Substitutional titanium on the vanadium site (Ti_V) in NbV₂Ga₂ [P4/mbm] (on 1 of 12 sublattice sites) was studied in HISS, where its DOS within ~0.4 eV of EF equals 0.393 states/eV per atom.
Within r²SCAN+D3(BJ)-ATM, Ti₄NbAl₁₁ [P4mm] is found to have a DOS within ~0.4 eV of EF of 0.396 states/eV per atom.
The (100) surface of HgZnTe2 [Pna21] (7.7 Å film) was studied in DFT-r2SCAN, where its E_vac − E_VBM equals 5.32 eV.
A slab model of the (110) surface of Ru₃PtGeSi₃ (t ≈ 11 Å, outermost Si atoms replaced with Ga) was studied in DFT (LDA), where its DOS within ~0.2 eV of EF equals 0.378 states/eV per atom.
Within DFT-r2SCAN, a (101̄1) slab of Ti₄C [R3̄m] (film 7.7 angstroms in thickness) is found to have a mean nearest-neighbor separation of 2.341 Å, a z_max − z_min of the slab's atomic positions of 6.700 Å and a shortest interatomic distance d_min of 2.024 Å.
Within DFT-PBEsol, a (1 1 0) slab of VPdAu [I4mm] (film 3.9 angstroms in thickness) (remark: doubtful) is found to have a magnetic moment per atom of 0.48 Bohr magnetons per atom.
Within DFT-r2SCAN, a (1 1 0) slab of magnesium tin nitride [I4̄2d] (film 6.8 angstroms in thickness) is found to have an electron affinity of 4.22 eV.
Within DFT-PBEsol, the (11-20) surface of SmTlSe2 [R-3m] (4.2 Å film) is found to have a magnetic moment per atom of 1.25 Bohr magnetons per atom.
A (1 0 1) slab of CaY₂O₂ [I4/mmm] (film 11.3 angstroms in thickness) was studied in MS-PBEl (remark: doubtful), where its DOS within ~0.2 eV of EF equals 0.621 states/eV per atom.
Sc₁₀Ge₄N₃ [I4/mmm] was studied in DFT (LDA), where its DOS within ~0.4 eV of EF equals 0.611 states/eV per atom.
Within DFT-r2SCAN, substitutional hafnium on the copper site (Hf_Cu) (site 1 of 2) in copper(I) tetrathiophosphate [Pmn2₁] (on 1 of 12 sublattice sites) is found to have a total spin moment per cell of 0.999 μB and a largest local magnetic moment (spin contribution) of 0.199 μB.
Experiment gives ZrS3 (P21/m) a band gap of 2.0 eV (roughly, at an unstated temperature). ZrS3 [P21/m] was studied in DFT (LDA), where its calculated largest eigenvalue gap in the neighborhood of the Fermi level equals 1.002 eV and its calculated energy of the lowest unoccupied state relative to the highest occupied state equals 1.002 eV.